Calculated properties

Calculations on NiLi2H4 [I4/mmm] with PBEsol yield a ρ of 2.275 g cm⁻³, an average nearest-neighbor distance of 1.682 Å, an a-axis lattice constant of 4.570 Å, a lattice constant c of 5.355 Å and a mean distance d_avg of the 4 nearest atoms from the Ni site of 1.515 Å. Calculations on InGa2N2Sb [Imm2] (-2% biaxial strain in the (001) plane) with MACE-MPA-0 (machine-learned potential) yield a strain-induced change in total energy of 4.671 meV/atom and an average in-plane stress (tensile positive) of -2.243 GPa. Calculations on B2Te5 [I4/m] with PBEsol yield a ρ of 6.155 g cm⁻³, an average nearest-neighbor distance of 2.387 Å, an a-axis lattice constant of 7.642 Å, a lattice constant c of 6.094 Å and a mean distance d_avg of the 4 nearest atoms from the B site of 2.282 Å. Calculations on GaAl3N4 [P3m1] with PBEsol yield a cell volume per atom of 11 Å^3/atom. With PBEsol, we obtain for Ir2RuSc3P3 [Amm2] (+2% biaxial strain parallel to (010)) a longest center-to-vertex distance in the P coordination polyhedron of 2.747 Å and a strain perpendicular to the (010) plane of -1.334 %. With r2SCAN, we obtain for BaCaW2O8 [I-4] (at 10 GPa) an a-axis lattice constant of 5.313 Å, a lattice constant c of 11.38 Å, a ρ of 6.955 g cm⁻³, an average nearest-neighbor distance of 1.897 Å, a minimum first-shell distance around Ba of 2.566 Å and a longest center-to-vertex distance in the Ba coordination polyhedron of 2.589 Å. With PBEsol, we obtain for TiNbSr2O6 [P4/mmm] a cell volume per atom of 12 Å^3/atom. With PW91, we obtain for ordered ZnS0.5Se0.5 [R3m] a shear modulus (VRH average) of 29.46 GPa, a Young's modulus E in the Hill approximation of 77.19 GPa, an elastic tensor component C11 of 110.5 GPa, an elastic tensor component C12 of 47.65 GPa and an elastic tensor component C13 of 42.01 GPa. Calculations on NiCo2Si6 [I4/mmm] with LAK (remark: doubtful: it includes the strain energy of another functional's geometry) yield a formation enthalpy of -0.2 eV per atom. With PBEsol, we obtain for Sb2S5 [C2/m] a formation enthalpy of 0.1 eV per atom. Calculations on rutile MoO2 [P42/mnm] with TPSS yield a computed energy band gap of 0.0 eV. With rigid-ion Morse (force field), we obtain for Ti2SrBaO6 [P4/mmm] (uniaxial strain ∥ [001]: +3%) a strain-induced change in total energy of 4.676 meV/atom and a uniaxial normal stress (compression negative) of 3.922 GPa. Calculations on ordered Cd0.5Hg0.5Se [P3m1] (-3% biaxial strain parallel to (11-20)) with Stillinger-Weber (force field) yield a cell volume per atom of 27 Å^3/atom. Calculations on bcc Ag with PBE yield a mean carrier speed at the Fermi energy of 13.68 10⁵ m/s, an elastic tensor component C11 of 83.32 GPa, an elastic tensor component C12 of 91.26 GPa and an elastic tensor component C44 of 57.23 GPa. Calculations on Cd2K5As3 [I4/mmm] with r2SCAN yield a ρ of 3.558 g cm⁻³, an average nearest-neighbor distance of 3.171 Å, an a-axis lattice constant of 5.016 Å, a lattice constant c of 23.93 Å and a d_avg (K site to first-shell neighbours) of 3.488 Å. With LDA, we obtain for rock-salt ZnO [Fm-3m] (+1% biaxial strain in the (001) plane) a cell volume per atom of 9 Å^3/atom. Experimentally, unstrained ZnO (P63mc) has a volume of 11.90 Å³/atom (293 K, diffraction). With LDA, we obtain for PtNi4Fe3 [I4/mmm] a ρ of 11.26 g cm⁻³, an average nearest-neighbor distance of 2.458 Å, an a-axis lattice constant of 3.523 Å, a lattice constant c of 14.19 Å and a mean distance d_avg of the 13 nearest atoms from the Ni site of 2.567 Å. Calculations on MgLa2TiO6 [P21/c] (at 6 GPa) with PBE yield a computed smallest valence-to-conduction band gap at the same k-point of 3.272 eV. With PBE, we obtain for FeCoO3 [R-3] a magnetic moment per atom of 0.7 μB per atom. With r2SCAN, we obtain for Ni3CoSi4 [R3] (uniaxial strain ∥ [0001]: +2%) a cell volume per atom of 11 Å^3/atom. With PBE, we obtain for LiNiO6Br [P312] a ρ of 4.152 g cm⁻³, an average nearest-neighbor distance of 1.874 Å, an a-axis lattice constant of 4.829 Å and a lattice constant c of 4.783 Å. With HSE06, we obtain for scheelite ZrGeO4 a computed energy band gap of 5.8 eV. Calculations on Cu2InScO4 [P-3m1] with PBE+U+D3(BJ) yield a computed smallest valence-to-conduction band gap at the same k-point of 1.927 eV. With MACE-MPA-0 (machine-learned potential), we obtain for Ta3Ge2Si4 [Fmm2] a shear modulus (VRH average) of 107.3 GPa, a Young's modulus E in the Hill approximation of 264.4 GPa, a νH of 0.232, a longitudinal sound velocity vl (polycrystalline) of 5.619 km/s, an isotropic aggregate VS of 3.320 km/s and a Debye temperature ΘD from the average sound velocity of 442.4 K.